Formula	Symmetry	Case	lab value	Method	Remark	Result
Ge1 Ru2 Zr1	Fm-3m	-	-	r2SCAN	doubtful: the gap is so narrow that the bands may be crossed or inverted	calculated minimum vertical band gap 0.215 eV
Br1 Ca2 H2 I1	P4mm	on the lattice of Sr2H2BrI	-	PBEsol	-	calculated minimum vertical band gap 3.371 eV
CuInSSe	I212121	-2.25% uniaxial strain along [001], other dimensions held	unstrained CuInSSe (alloy, I-42d): band gap = 1.2 eV	HSE06	-	calculated minimum vertical band gap 1.087 eV; E$_{strained}$ − E$_{unstrained}$ 3.144 meV per atom; uniaxial stress (tension positive) -1.954 GPa
Ag2 Cd1 S1 Sn1 Te3	Cm	-2% uniaxial strain along [010]	-	HSE06	-	calculated minimum vertical band gap 0.410 eV